Simulation summary

* (110)-oriented tetragonal silicon disulfide surface (I-42d), 12.0 Å thick layer: PET-OMAD-S (machine-learned potential) surface energy 0.7 J/m2
* cubic AgMg2Zn (Fm-3m), neutral antisite zinc on the magnesium sublattice, supercell size: 32 atoms, reference: pure elements: PET-MAD-S 1.6 (machine-learned potential) defect formation energy 0.4 eV
* tetragonal tin monoxide, 2D form, 4L: PBE+D3(BJ) cleavage energy 0.6 J/m2
* Heusler AlRu2Ti (Fm-3m): r²SCAN+SOC (remark: doubtful: it includes the strain energy of another functional's geometry) energy of formation -0.8 eV/atom
* CdZnSnO4 (Pmc21), N substituting for O (site 1 of 4), 6.25% N: PBE (remark: doubtful: the k-mesh, or the interpolation on it, may be too coarse) net spin moment of the cell 1.031 μB
* monoclinic ordered ZnTe0.5Se0.5 (Cm): Stillinger-Weber (force field) volume 26 Å³/atom
* MgO (Fm-3m), (001) surface, 8.4 Å film: PW91 calculated smallest direct gap 3.557 eV; vs observed: bulk MgO (rock salt, Fm-3m): band gap 7.7 eV
* (10-10)-oriented trigonal Al2B3GaN3P3 surface (P31m), 9.6 Å thick layer: PBE0@PBE ionization energy 5.9 eV
* (100)-oriented tetragonal As2In5P2Sb surface (I-4m2), 6.5 Å thick layer: PBEsol mean distance to the nearest neighbour 2.602 Å, distance between the film's outermost nuclei 5.194 Å, shortest distance between two atoms 2.542 Å
* Zn3CdS4 (P-43m): Stillinger-Weber (force field) volume 21 Å³/atom
* tetragonal tungsten disilicide, neutral carbon in an interstitial position, tungsten-rich, 27 atoms/cell: LDA defect formation energy 4.6 eV
* rhombohedral Ga2In5N7 (R3m): PET-MAD-S 1.6+D3(BJ) (machine-learned potential) shear modulus (Hill average) 60.99 GPa, Young's modulus (Hill average) 161.2 GPa, elastic constant C11 248.2 GPa, elastic constant C12 104.5 GPa, elastic constant C13 88.57 GPa, elastic constant C33 300.2 GPa
* (11-20)-oriented rhombohedral CdInO4Sc surface (R3m), 3.5 Å thick layer: HSE06+D3(BJ) calculated smallest direct gap 3.264 eV
* IrPt3 (P4/mmm), (110) surface, 7.9 Å film: LDA work function 6.0 eV
* trigonal ordered Ga0.5Al0.5Te (P3m1), 2D form, 2L: HSE06@PBE calculated smallest direct gap 2.248 eV
* Sb2SSeTe (R3m), sheet, 1 layer: PBE+D3(BJ) (remark: doubtful) electron affinity 4.9 eV
* (110)-oriented orthorhombic AgF2Li surface (Pmn21), 8.5 Å thick layer: PBEsol (remark: doubtful: it includes the strain energy of another functional's geometry) surface energy 0.2 J/m2
* rhombohedral F4InNa (R-3m): PBE lattice constant a 3.884 Å, lattice constant c 18.45 Å, density 4.416 g/cm³, mean distance to the nearest neighbour 2.209 Å, shortest distance between two atoms 2.061 Å
* monoclinic InN7Sc6 (C2/m), neutral nitrogen vacancy defect (site 4 of 4), 42-atom supercell: PBEsol mean outward shift of the defect site's first shell of neighbours 0.090 Å, largest shift of a host atom 0.091 Å
* trigonal GeSi2 (P3m1), neutral antisite silicon on the germanium sublattice (site 2 of 4), 36-atom supercell: GFN1-xTB (tight binding) calculated widest gap near the Fermi level 0.316 eV, calculated gap between filled and empty levels 0.316 eV
* InScO3 (C2/m), (001) surface, 6.6 Å film: PET-OMAD-S (machine-learned potential) surface energy 0.8 J/m2
* HfZrSi2O8 (C222): r2SCAN volume 11 Å³/atom
* (0001)-oriented hexagonal ordered Si0.5Sn0.5 surface (P-6m2), slab thickness 21.1 Å, H-passivated: PBE distance between the film's outermost nuclei other than H 18.21 Å, shortest distance between two atoms other than H 2.383 Å
* hexagonal GaSe (gallium selenide) (P63/mmc), (10-10) surface, 13.0 Å thick layer: PBE work function 4.8 eV; vs observed: GaSe (P-6m2): work function 5.2 eV (ultraviolet photoemission in ultrahigh vacuum)
* (110)-oriented tetragonal CNZr2 surface (P4/mmm), 11.6 Å thick layer: AM05 density of states within about 0.2 eV of the Fermi level 0.240 states/eV per atom
* HfSnS2Se2 (Pm), neutral Hf interstitial, 24-atom cell, from the pure elements: revPBE (remark: doubtful: it includes the strain energy of another functional's geometry) defect formation energy -2.4 eV
* (11-20)-oriented trigonal ordered Hg0.5Zn0.5S surface (P3m1), 5.9 Å thick layer: PBEsol electron affinity 4.2 eV
* spinel tin nitride (Fd-3m), neutral tin vacancy defect (6-fold site), 28-atom supercell: WC net spin moment of the cell 4 μB, largest spin moment on one atom 0.676 μB
* (10-10)-oriented trigonal Pb6SeTe5 surface (P-3m1), 7.8 Å thick layer: r2SCAN mean distance to the nearest neighbour 3.009 Å, distance between the film's outermost nuclei 7.122 Å, shortest distance between two atoms 2.848 Å
* trigonal Mo3Se4Te4W (P3m1), bismuth on the tellurium site (site 1 of 4), site fraction 1/12: optB88-vdW (remark: doubtful: it includes the strain energy of another functional's geometry) substitution energy 1.3 eV
* monoclinic Al5GaN6 (Cm), neutral nitrogen vacancy defect (site 6 of 6), supercell size: 36 atoms, reference: pure elements: TPSS (remark: doubtful: it includes the strain energy of another functional's geometry) defect formation energy 5.4 eV
* hexagonal BP (boron phosphide) (P63/mmc), 2D form, 5L: HSEsol calculated smallest direct gap 0.304 eV; vs observed: BP (F-43m): smallest direct gap 4.25 eV (film, photo- and electroreflectance)